Computed values

rock-salt magnesium monosulfide
functional: r²SCAN
volume: 17.5 Å³/atom
observed: volume 17.61 Å³/atom (diffraction)

tetragonal SnPb2S2Se (space group I4/mmm), biaxial ε_∥ = +1.5%, (001) plane
functional: PBEsol
lattice constant a: 4.241 Å
lattice constant c: 17.69 Å
density: 7.057 g/cm³
mean distance to the nearest neighbour: 2.928 Å
shortest distance from S to its first shell of neighbours: 2.886 Å
longest distance from S to its first shell of neighbours: 3.001 Å

rock-salt sodium fluoride
functional: HSE06@PBE
calculated band gap: 8.52 eV
observed: band gap 11.5 eV (approximate)

cubic Al4Ni3Co (space group Im-3m)
functional: r²SCAN
remark: doubtful: it includes the strain energy of another functional's geometry
formation energy: -0.67 eV/atom